Task: estimate the GFN1-xTB (tight binding) result for SnC9Si6 (P3m1, #156).
Answer: DOS within ~0.4 eV of E_F 0.141 states/eV per atom

Task: estimate the HSE06@PBE result for InGaCl2Br2 (C2/m, #12).
Answer: calculated E_gap 2.7 eV

Task: estimate the SCAN result for GaAlN2 (P3m1, #156).
Answer: calculated E_gap 3.3 eV

Task: estimate the PBE+D3(BJ) result for alpha-Bi2Se3.
Answer: bulk elastic modulus 39 GPa
When it is measured, the bulk modulus is 32.9 GPa (powder, equation-of-state fit).